Calculated properties

We ran LDA on Ag incorporated on the Na sublattice in rocksalt NaI (1 in 16) and found that its calculated largest eigenvalue gap in the neighborhood of the Fermi level is 2.701 eV and its calculated energy gap between occupied and unoccupied states is 2.701 eV. Measurements on undoped NaI (Fm-3m) find an optical gap of 5.6 eV (lowest absorption peak).